First-principles data

PBE run on HfS2 in #205 finished: calculated band gap = 0.50 eV; vs experiment: HfS2 (1T layered, P-3m1): band gap = 2.0 eV